DFT results

Sr6TeSe5 (C2/m) / r2SCAN and r2SCAN+rVV10 / static k value: 10.4
LiInSiO₄ olivine / r²SCAN / static k value: 9.2
Al2Si2O7 (C2/m) / r²SCAN / static k value: 12.1
CaP (P-62m) / r²SCAN / static k value: 11.8
orthorhombic CuZnPdO₄ (Imma) / r2SCAN and HSE06 / static k value: 10.1
NbRuSb half-Heusler / r²SCAN / static k value: 34.9
K2GdF5 (Pnma) / r2SCAN and HSE06 / static k value: 6.5
monoclinic K₃MoO₃(PO₄) (C2/m) / r²SCAN / static k value: 7.6
monoclinic Fe(SeO₃)F (P2₁/c) / r2SCAN+U and HSE06 / static k value: 10.5
monoclinic La(CN₂)F (P2₁/m) / r²SCAN / static k value: 13.3
rhombohedral YWN₃ (R3c) / r²SCAN / static k value: 64.3
monoclinic ZnSiAsP (Cc) / r²SCAN / static k value: 11.9
ZnBeS2 (Pmn21) / r²SCAN / static k value: 8.0
orthorhombic Mg₂ZnO₃ (Cmc2₁) / r²SCAN / static k value: 6.5
Sb2TeS2 (C2/m) / r2SCAN and r2SCAN+rVV10 / static k value: 39.9
orthorhombic Ba₃NbF₁₀ (Cmcm) / r2SCAN and HSE06 / static k value: 9.6
monoclinic K₂MoO₄ (C2/m) / r²SCAN / static k value: 7.2; vs observed: static permittivity = 6.37 (at room temperature, by microwave dielectric resonance, on a polycrystal)
tetragonal LiBaZr₂F₁₁ (I4/m) / r²SCAN / static k value: 10.4
trigonal K₃V₅O₁₄ (P31m) / r²SCAN / static k value: 17.7
tetragonal ZnGa₂GeN₄ (I-42m) / r²SCAN / static k value: 10.0
tetragonal K₂ZnF₄ (I4/mmm) / r²SCAN / static k value: 7.2
orthorhombic K₂TiO₃ (Cmcm) / r²SCAN / static k value: 12.8
monoclinic BaCaCoN₂ (C2/m) / r2SCAN and HSE06 / static k value: 19.3
rhombohedral CaY₂ZrO₆ (R3) / r²SCAN / static k value: 15.0